Computed values

Nb2 S1 Se9 Sn3 [P3m1], under biaxial strain of +1.5% in the (0001) plane by LDA => calculated bandgap 0.00 eV
chalcopyrite silver gallium ditelluride, under uniaxial strain of +0.5% in the [110] direction by HSE06 => unit-cell parameter a 6.390 angstrom, lattice parameter c 12.11 angstrom, mass density 5.814 g cm⁻³, average nearest-neighbour interatomic distance 2.681 angstrom, shortest Te nearest-neighbour distance 2.642 angstrom, maximum first-shell bond length around tellurium 2.802 angstrom; vs experiment: unstrained AgGaTe2 (chalcopyrite, I-42d): a = 6.301, c = 11.96 Å (298 K), density 6.05 g/cm³ (X-ray)
C22H12S4 [P-1], pressurized to 4 GPa by MS0 => calculated min. direct gap 1.759 eV
BeCu3O4 [P-43m] by SevenNet-0 (machine-learned potential) => frequency of the lowest Γ-point optical mode (negative values denote imaginary frequencies) 90.46 1/cm
C1 Hf1 N3 V3 [P4/mmm] by PET-OMat-S (machine-learned potential) => VRH shear modulus G 165.7 GPa, Hill-averaged Young's modulus 407.3 GPa, elastic constant C11 565.5 GPa, elastic constant C12 120.0 GPa, elastic constant C13 103.1 GPa, elastic constant C33 482.1 GPa
Cd4 S2 Se1 Te1 [I-42m] by PBEsol => configurational energy (P-4m2 ordering taken as zero) -4.008 meV per atom, directionally averaged hole effective mass (harmonic mean) 0.185 m_e
As1 P1 Sn1 Zn1 [I212121], +3.6% uniaxial deformation along [100], cell otherwise fixed by OFR2 (remark: doubtful: the gap is so narrow that the bands may be inverted) => directionally averaged hole effective mass (harmonic mean) 0.070 m_e
ordered In0.875Al0.125Sb [Pmm2], under uniaxial strain of -3% in the [001] direction by r2SCAN => lattice parameter c 12.49 angstrom
CdS (cadmium(II) sulfide) [P63mc] by HSE06 => calculated min. direct gap 2.123 eV; vs experiment: CdS (sphalerite, F-43m): band gap 2.4 eV
Ag2 F3 [R-3c], initialized in the R-3c phase by r2SCAN => D(E) averaged from about 0.2 eV below to about 0.2 eV above EF 0.422 states/eV per atom
TlCrIO6 [C2], spins 120° spiral by HSE06 => total magnetic moment per atom 0.00 Bohr magnetons per atom
C24H22N2O4 [P-1] by rVV10 (remark: doubtful: two programs disagree under rVV10) => volume per atom 9.0 Å3/atom; vs experiment: volume 9.49 Å³/atom (293 K, diffraction)